Calculations on trimagnesium diphosphide (space group #224) with PBE+D3 yield a volume of 21.7 Å3/atom. When it is measured, the volume is 20.75 Å³/atom (diffraction).

With SevenNet-0 (machine-learned potential), we obtain for Si4 Ti1 W1 (space group #38) a G<sub>H</sub> of 48.27 GPa and an isotropic Young's modulus in the Voigt–Reuss–Hill (VRH) scheme of 132.5 GPa.

Calculations on wurtzite gallium mononitride (space group #186) (-1.5% biaxial strain in the (0001) plane) with PET-OMat-S (machine-learned potential) yield a volume of 11.5 Å3/atom. When unstrained GaN (P63mc) is measured, the volume is 11.52 Å³/atom (diffraction).

With PBEsol, we obtain for C49 titanium disilicide (space group #63) a heat of formation of -0.67 eV/atom. Experiment gives TiSi2 (Fddd) a formation enthalpy of -170 kJ/mol, or -0.59 eV per atom (give or take 0.029, by high-temperature calorimetry).

With PBE, we obtain for Al2 Eu1 Ga2 (space group #139) a density of 5.651 g/cc, a mean distance to the closest neighbouring atom of 2.707 angstrom, a lattice parameter a of 4.289 angstrom, a lattice parameter c of 11.04 angstrom and a mean distance between the europium site and the 16 closest atoms of 3.388 angstrom. In the lab, Al2 Eu1 Ga2 (I4/mmm) shows a = 4.334, c = 10.957 Å (single crystal, 85 K, synchrotron single-crystal X-ray diffraction).

Calculations on Al1 As3 Ga2 (space group #156) with PBEsol (remark: without LO-TO splitting) yield a top zone-centre optical mode of 363 cm^-1.

With rev-vdW-DF2, we obtain for a sheet of platinum disulphide a calculated direct band gap of 1.914 eV.

Calculations on hexagonal close-packed palladium (+6.75% shear strain between [1-100] and [0001]) with PBEsol yield a density of electronic states g(E) within roughly 0.2 eV on either side of the Fermi level of 2.269 states/eV per atom, a Fermi velocity averaged over the Fermi surface of 2.329 10⁵ m/s, a total energy per atom referenced to zero strain of 6.391 meV/atom and a shear stress of 1.974 GPa.

With HSE06@PBE, we obtain for elpasolite dipotassium sodium aluminum hexafluoride (-0.75% biaxial strain in the (111) plane) a calculated band gap E<sub>g</sub> of 9.46 eV.

With LDA, we obtain for Co3 Ni3 Pt2 (space group #115) (+0.8% biaxial strain in the (001) plane) a strain perpendicular to the (001) plane of -0.932 %.

Calculations on bcc elemental lithium with PBE yield a density of electronic states g(E) within roughly 0.2 eV on either side of the Fermi level of 0.480 states/eV per atom, a Fermi velocity averaged over the Fermi surface of 8.373 10⁵ m/s, a G<sub>H</sub> of 4.33 GPa, an isotropic Young's modulus in the Voigt–Reuss–Hill (VRH) scheme of 11.79 GPa, an elastic tensor component C<sub>11</sub> of 15.23 GPa and an elastic tensor component C<sub>12</sub> of 13.66 GPa. Measurements on it find a shear modulus of 4.24 GPa, a Young's modulus of 11.7 GPa (bcc), a C11 of 13.5 GPa (cubic, single crystal, 298 K, adiabatic) and a C12 of 11.44 GPa (bcc, single crystal, 298 K).

With MACE-MPA-0 (machine-learned potential), we obtain for Ru3 Si3 V1 Zr2 (space group #38) (+1.2% biaxial strain in the (001) plane) a total energy per atom referenced to zero strain of 4.087 meV/atom and an average in-plane normal stress (+ tensile, − compressive) of 3.498 GPa.

Calculations on Ba2 Nb1 O6 V1 (space group #123) with MACE-MPA-0 (machine-learned potential) yield a volume of 14.0 Å3/atom.

With PBEsol, we obtain for platinum (space group #225) an elastic tensor component C<sub>44</sub> of 74.59 GPa. Experimentally, it has a C44 of 77 GPa (extrapolated to 0 K).

With PBE, we obtain for CeCuBi (space group F-43m) (remark: doubtful) a density of electronic states g(E) within roughly 0.2 eV on either side of the Fermi level of 2.829 states/eV per atom and a spin polarisation near the Fermi level of 67.49 %.

Calculations on ilmenite-type manganese metastannate with PBE+U yield a magnetic moment of 0.00 μB/atom.

With PBE, we obtain for Co1 Ru1 (space group #25) (remark: doubtful: it includes the strain energy of another functional's geometry) a heat of formation of 0.16 eV/atom.

With GFN1-xTB (tight binding), we obtain for zinc-blende indium monophosphide (space group #216) (-3% biaxial strain in the (001) plane) (remark: without LO-TO splitting) a top zone-centre optical mode of 350 cm^-1. Experimentally, unstrained InP (zinc blende, F-43m) has a highest zone-centre phonon of 302 cm⁻¹ (confocal micro-Raman).

Calculations on Ge1 Ru1 (space group #221) (+2.4% uniaxial strain along [001], other dimensions held) with LDA (remark: doubtful) yield a total energy per atom referenced to zero strain of 10.06 meV/atom.

With MACE-MPA-0 (machine-learned potential), we obtain for Nb1 O8 Ta1 Y2 (space group #71) a volume of 13.7 Å3/atom.

With r²SCAN, we obtain for Hf6ZrN7 (space group C2/m) (+0.8% biaxial strain in the (001) plane) a density of electronic states g(E) within roughly 0.4 eV on either side of the Fermi level of 0.306 states/eV per atom, a total energy per atom referenced to zero strain of 2.372 meV/atom and an average in-plane normal stress (+ tensile, − compressive) of 4.318 GPa.

Calculations on Ni3 Ti1 (space group #221) (on the lattice of TiPt3) with LDA yield a calculated band gap E<sub>g</sub> of 0.00 eV.

With HSE06@PBE, we obtain for Hg1 Mg3 S4 (space group #156) a calculated direct band gap of 2.205 eV.

Calculations on hexagonal-diamond germanium (space group #194) (+2.4% uniaxial strain along [11-20]) with PBEsol yield a volume of 23.3 Å3/atom. When unstrained Ge (Fd-3m) is measured, the volume is 22.63 Å³/atom (298 K, diffraction).

With revTPSS, we obtain for Ca1 In2 (space group #194) (-1.2% biaxial strain in the (0001) plane) a calculated band gap E<sub>g</sub> of 0.00 eV.

Calculations on Fe1 La2 S6 Ti1 (space group #225) with PBE yield a volume of 19.6 Å3/atom.

With PBE, we obtain for Ga2 In3 N5 (space group #166) (on the lattice of Sc3Ga2N5) an electron band mass of 0.24 m₀.

With PBEsol, we obtain for LiTl (space group Fd-3m) a volume of 21.2 Å3/atom. In the lab, LiTl (Pm-3m) shows a volume of 20.32 Å³/atom (diffraction).

Calculations on Mn1 N2 O6 (space group #205) (+2% uniaxial strain along [111]) with PBEsol yield a lattice parameter a of 7.665 angstrom, a density of 2.640 g/cc, a mean distance to the closest neighbouring atom of 1.361 angstrom, a distance from nitrogen to the closest atom in its first coordination shell of 1.259 angstrom, a d<sub>max</sub> from N to its first coordination shell of 1.260 angstrom and a mean transverse strain ε<sub>trans</sub> of -0.591 %. Experiment gives unstrained Mn1 N2 O6 (orthorhombic) a density of 2.2 g/cm³ (298 K). Experiment gives unstrained Mn1 N2 O6 (Pa-3) a = 7.527 Å (diffraction).

Calculations on Ni1 Pd1 Si2 (space group #31) (-0.5% uniaxial strain along [001]) with PBEsol yield a calculated band gap E<sub>g</sub> of 0.00 eV.

Calculations on Co1 Fe2 Ni1 (space group #47) (-1% uniaxial strain along [010]) with PBEsol yield a volume of 10.9 Å3/atom.

Calculations on Cd5 S3 Se2 (space group #119) with r²SCAN yield a volume of 26.8 Å3/atom.